formula; symmetry; case; experiment; method; remark; result
monoclinic Sr2SBr2; C2/m; -; -; HSE06+D3; -; V/N 33.2 Å³/atom
monoclinic Sn2Si3C3; Pm; -; -; PET-OMat-S (machine-learned potential); without LO-TO splitting; highest phonon wavenumber at q = 0 (without LO–TO splitting) 949 cm⁻¹
Mg2La2Ag3AuGa2; C2; -; -; SevenNet-0 (machine-learned potential); -; lowest optical-branch frequency at the BZ center (negative for an imaginary mode) 26.42 cm⁻¹
rhombohedral In5Al2P4As3; R3m; (0001) in-plane biaxial strain of +2.4%; -; PET-OMAD-S+D3(BJ) (machine-learned potential); -; lowest optical-branch frequency at the BZ center (negative for an imaginary mode) 28.58 cm⁻¹
Ca2PtO4; Cmmm; -; -; r2SCAN+D3(BJ)-ATM; -; electron effective mass m* 1.23 mₑ
monoclinic AsSO3F; P2_1/m; -; -; PBEsol; without LO-TO splitting; highest phonon wavenumber at q = 0 (without LO–TO splitting) 999 cm⁻¹
cubic Ba2TlTaO6; Fm-3m; +0.8% strain applied along the [001] axis; -; HSE06; -; computed band gap 3.99 eV
β-Sn; I4_1/amd; +0.5% strain applied along the [100] axis; unstrained Sn (I41/amd): band gap 0 eV (a metal, no gap); HSE06; -; computed band gap 0.00 eV
trigonal Mg3CoMn6O16; P3m1; -; -; SevenNet-l3i5 (machine-learned potential); not the ground state; V/N 10.7 Å³/atom
orthorhombic HfZrSi; Ima2; -; -; r2SCAN; without LO-TO splitting; highest phonon wavenumber at q = 0 (without LO–TO splitting) 344 cm⁻¹
monoclinic Ta2Nb2CN; Pm; -; -; PBEsol; -; bulk resistivity at room temperature 17.1 μΩ·cm
Ti2RhPtGa2; P-6m2; +2.4% biaxial strain in the (0001) plane; -; r2SCAN; -; out-of-plane strain normal to (0001) -2.221 %
monoclinic ordered In0.25Ga0.75P; Pm; -; -; GFN1-xTB (tight binding); without LO-TO splitting; highest phonon wavenumber at q = 0 (without LO–TO splitting) 353 cm⁻¹
trigonal KNaAsH; P3m1; -; -; HISS; -; lowest optical-branch frequency at the BZ center (negative for an imaginary mode) 59.86 cm⁻¹
rhombohedral Zr2Co3Al; R-3m; -; -; MS-B86bl; -; V/N 14.2 Å³/atom
trigonal WSSe; P3m1; -; WSSe (P3m1): optical gap 1.9 eV (film, 1 layer, 0 K, photoluminescence); HSE06+D3(BJ); -; computed band gap 1.22 eV